DFT (PBEsol) run on MoReTe4, two-dimensional structure finished: density of states within about 0.2 eV of the Fermi level = 0.363 states/eV per atom
DFT (PBE) run on monoclinic Y6ScGaN8 (C2/m) finished: volume = 14 Å³ per atom
DFT (r2SCAN) run on monoclinic Ge2SSe3 (C2), ε_biax = +2.4% in the (001) plane finished: lattice constant a = 8.519 Å, lattice constant b = 9.635 Å, lattice constant c = 8.135 Å, density = 4.122 g/cm³, mean distance to the nearest neighbour = 2.319 Å, shortest distance from Se to its first shell of neighbours = 2.370 Å
DFT (r2SCAN) run on tetragonal VNbO4 (I-4m2) (remark: doubtful: it includes the strain energy of another functional's geometry) finished: energy relative to the Cm structure = 9.63 meV/atom
DFT (PBEsol) run on La2CdGa (Amm2) (remark: doubtful: it includes the strain energy of another functional's geometry) finished: formation energy = -0.4 eV per atom
PET-MAD-S 1.6 (machine-learned potential) run on hexagonal KZrPBr2 (P-6m2) finished: shear modulus (Hill average) = 11.64 GPa, Young's modulus (Hill average) = 31.80 GPa, elastic constant C11 = 62.32 GPa, elastic constant C12 = 54.55 GPa, elastic constant C13 = 15.64 GPa, elastic constant C33 = 66.30 GPa
DFT (PBE) run on tetragonal MnO2 (manganese(IV) oxide) (I4_1/amd) (remark: not the ground state) finished: largest spin moment on one atom = 2.487 μB, energy relative to the Fd-3m structure = 31.58 meV/atom; vs lab value: MnO2 (rutile, P42/mnm): ordered moment = 2.34 μB (for Mn, neutron scattering)
r2SCAN+rVV10 run on monoclinic BaSn3O4 (Cm) finished: formation energy = -1.7 eV per atom
DFT (PBE) run on monoclinic Sb4Bi3Br3 (C2/m) finished: volume = 35 Å³ per atom
DFT (PBE) run on Nb8Ni2SnSi (P422), +2.25% biaxial strain in the (110) plane finished: density of states within about 0.4 eV of the Fermi level = 0.941 states/eV per atom
DFT (PBEsol) run on monoclinic Ge2BiSbTe5 (Cm), ε_biax = -1.5% in the (001) plane finished: calculated band gap = 0.0 eV
DFT (PBEsol) run on tetragonal Ca3Sn2Te7 (I4/mmm), under 2 GPa pressure finished: lattice constant a = 5.483 Å, lattice constant c = 25.24 Å, density = 5.475 g/cm³, mean distance to the nearest neighbour = 2.899 Å, mean distance from the Ca site to its first shell of neighbours = 3.426 Å
SevenNet-0 (machine-learned potential) run on hexagonal FeCo9 (P-6m2), +4.5% axial strain along [1-100] at fixed cross-section finished: energy relative to the unstrained cell = 12.90 meV/atom, uniaxial stress, positive in tension = 8.389 GPa
DFT (PBEsol) run on HfZrO4 (P-4m2) finished: formation energy = -3.6 eV per atom
optB88-vdW run on TaWS2Se2 (P-6m2) finished: density of states within about 0.2 eV of the Fermi level = 0.462 states/eV per atom
SevenNet-0 (machine-learned potential) run on hexagonal SiP2O7 (silicon diphosphate) (P6_3/m), ε_biax = -1.5% in the (0001) plane finished: volume = 12 Å³ per atom; vs lab value: unstrained SiP2O7 (P21/c): volume = 10.88 Å³/atom (diffraction)